Calculated properties

FeOCl-type zirconium nitride bromide, freestanding sheet, N = 2 layers by DFT-LDA → electron band mass 0.29 m_0
Ir2 Ti1 Zn1 (Fm-3m, no. 225), W_Ti, x_W = 7.69% by r2SCAN meta-GGA (remark: doubtful) → electronic density of states near the Fermi level (within about 0.4 eV) 0.261 states/eV per atom
Nb1 O8 Sn1 V2 (Immm, no. 71) by HSE06 hybrid DFT → maximum local spin moment 1.497 μB
C1 N1 Ti1 V1(11-20) surface (R3m, no. 160), 7.3 Å thick by DFT-LDA → vacuum work function 4.04 eV
IrNi3 (R-3m), (11-20) surface, 7.8 Å film by optB88-vdW → electronic density of states near the Fermi level (within about 0.2 eV) 1.826 states/eV per atom, near-EF spin polarization -45.29 %, maximum local spin moment 0.775 μB
CuPt-ordered InAlP2 (R3m), (11-20) surface, 4.0 Å film by PBE+D3(BJ) → theoretical lowest direct bandgap 2.148 eV [expt.: Al0.5In0.5P (alloy, F-43m): smallest direct gap 2.69 eV (film, 5 K)]
As1 Ca3 O8 P1 (R3m, no. 160) by r2SCAN meta-GGA → electron band mass 0.52 m_0
silver orthothiophosphate(1 0 0) surface (Pmn2_1, no. 31), 11.3 Å thick by PET-OMAD-S+D3(BJ) (machine-learned potential) → surface energy 0.68 J/m2
Al1 Co1 O3(10-11) surface (R-3, no. 148), 7.9 Å thick by GGA-PBEsol → valence band maximum below the vacuum level 5.81 eV
C1 Hf1 N2 Ti2 (P-3m1, no. 164), neutral Va_Hf, 24-atom supercell, referenced to the pure elements by GGA-PBEsol (remark: doubtful: it includes the strain energy of another functional's geometry) → defect formation energy 3.86 eV
In1 N4 Sc2 Y1 (I-4m2, no. 119), neutral Y_Sc (site 1 of 2), 32-atom supercell, referenced to the pure elements by PET-OMat-S (machine-learned potential) → defect formation energy 0.40 eV
Ag3 Pt1(1 1 1) surface (Pm-3m, no. 221), 6.9 Å thick by GGA-PBE → vacuum work function 4.75 eV
SnGeSi (P3m1), Ga substituting for Sn (next to 4 Si), 1 in 8 by r2SCAN meta-GGA → electronic density of states near the Fermi level (within about 0.4 eV) 0.115 states/eV per atom
N4 Nb3 Ta1 (C2, no. 5) by GGA-PBE (remark: doubtful) → hole effective mass mh* harmonically averaged over directions 0.844 m_0
Al3 Bi2 Ga1 P1 Sb1 (Cm, no. 8) by GGA-PBE → hole effective mass mh* harmonically averaged over directions 0.074 m_0
GaAlN2 (P3m1), (11-20) surface, 6.3 Å film by HSE06@PBE → theoretical Eg 3.55 eV